First-principles data

Within SCAN, Li₃NbO₄ in C2/m, No. 12 is found to have a calculated band gap of 2.90 eV.

BeCu₂SnTe₄ in I4̄, No. 82 (-0.8% uniaxial deformation along [100]) was studied in hybrid DFT (HSE06), where its calculated minimum direct energy gap equals 1.079 eV, its E_strain equals 0.266 meV per atom and its uniaxial stress (+ tensile, − compressive) equals -0.391 GPa.

Al₂Mg₂S₂Se₃ in P3̄m1, No. 164 was studied in HSEsol, where its calculated band gap equals 2.34 eV.

Within hybrid DFT (HSE06), rock-salt SrO in Fm-3m (+1% uniaxial strain along [110], other dimensions held) is found to have a calculated minimum direct energy gap of 4.873 eV. Experimentally, unstrained SrO (NaCl structure, Fm-3m) has a smallest direct gap of 5.79 eV (2 K, at X).

Within DFT (r2SCAN), Br₂Cl₄Rb₂Ti in I4/mmm, No. 139 is found to have a lowest zone-centre optic mode frequency (negative when imaginary) of 23.98 cm^-1.

AgCaPtSr in C2, No. 5 was studied in optPBE-vdW, where its cell volume per atom equals 27.0 Å³ per atom.

Ba3Sr3AsP2Br3 in Cm was studied in DFT-PBEsol (remark: doubtful), where its hole effective mass (harmonic mean over directions) equals 2.039 mₑ.

YCuPdIn in F-43m (on the lattice of YPtPdIn) was studied in DFT-PBEsol (remark: without LO-TO splitting), where its highest optical phonon frequency at Γ equals 173 cm^-1.

Within WC, B₂NP in P3m1, No. 156 (remark: doubtful: the gap is so narrow that the bands may be inverted) is found to have a hole effective mass (harmonic mean over directions) of 0.320 mₑ.

Within r2SCAN+rVV10, O₄TiZn₂ in Fd3̄m, No. 227 is found to have a heat of formation of -2.37 eV atom⁻¹. In experiments on it, the formation enthalpy is -1650 kJ/mol (298 K).

Within DFT-PBEsol, D022 NbPd₃ ((110) biaxial strain, ε = -0.5%) is found to have a cell volume per atom of 14.9 Å³ per atom. Experiment gives unstrained NbPd3 (I4/mmm) a volume of 15.01 Å³/atom (diffraction).

Al₃Co₂Ru in P4/mmm, No. 123 was studied in DFT-PBEsol (remark: without LO-TO splitting), where its highest optical phonon frequency at Γ equals 415 cm^-1.

Within SG4, ordered PtSe₀.₂₅S₀.₇₅ in I4̄2m, No. 121 is found to have an electron effective mass of 1.01 mₑ.

Within GW (G₀W₀@HSE06), MgIn2SnAs4 in I-42m (+1% biaxial strain in the (001) plane) is found to have a calculated band gap of 0.93 eV.

Within r2SCAN+SOC, CuHg₄ in I4/mmm, No. 139 is found to have a cell volume per atom of 21.2 Å³ per atom.

Rb2ScO6Cl in Fm-3m was studied in optB88-vdW, where its calculated band gap equals 0.00 eV.

Within rev-vdW-DF2, zinc-blende BN is found to have a calculated band gap of 4.49 eV. Measurements on BN (F-43m) find a band gap of 6.0 eV (cubic, uncertainty 0.5 eV, X-ray emission spectra).

AgBaGaZn₂ in Imm2, No. 44 (pressure: 3 GPa) was studied in DFT (r2SCAN), where its longest Ag bond length in the first coordination shell equals 2.627 Å and its volumetric change equals -4.982 %.

Within rVV10, Hf₂S₅SeSn in P3m1, No. 156 is found to have a compression modulus of 38 GPa.

Ti2AlAg in P4/mmm was studied in DFT (r2SCAN), where its cell volume per atom equals 16.4 Å³ per atom.

PtPd in P-6m2 was studied in DFT (r2SCAN), where its cell volume per atom equals 15.2 Å³ per atom.

Within DFT (r2SCAN), Ca₄PbTe₅ in I4/mmm, No. 139 (pressure: 1 GPa) (remark: without LO-TO splitting) is found to have a highest optical phonon frequency at Γ of 193 cm^-1.

Within HISS, CoB in Pnma (+3% shear strain between [001] and [010]) is found to have an E_strain of 5.383 meV per atom and a τ of 7.878 GPa.

Within optB88-vdW, AuPt in Pmmn, No. 59 is found to have a near-Fermi-level density of states (DOS, window half-width ≈ 0.2 eV) of 1.020 states/eV per atom and an average electron speed at the Fermi level of 3.422 10⁵ m/s.